Computed values

Task: estimate the BEEF-vdW result for WSTe [P3m1].
Answer: atomic volume 23.1 Å3/atom

Task: estimate the PBEsol result for Zr4NbCN4 [R3m] (+3.6% biaxial strain in the (0001) plane) (remark: doubtful: the k-mesh, or the interpolation on it, may be too coarse).
Answer: average DOS within approximately ±0.2 eV of the Fermi level 0.344 states/eV per atom

Task: estimate the HSE06 result for tricopper silicide [#225].
Answer: average DOS within approximately ±0.2 eV of the Fermi level 0.183 states/eV per atom, Fermi velocity averaged over the Fermi surface 13.43 10⁵ m/s, shear modulus (VRH average) 32.37 GPa, isotropic Young's modulus in the Voigt–Reuss–Hill (VRH) scheme 90.11 GPa, elastic tensor component C11 143.4 GPa and elastic tensor component C12 136.4 GPa

Q: What does r²SCAN give for C14 TiCr2 [#194]?
A: The atomic volume is 13.2 Å3/atom.
As measured, it has a volume of 14.05 Å³/atom (diffraction).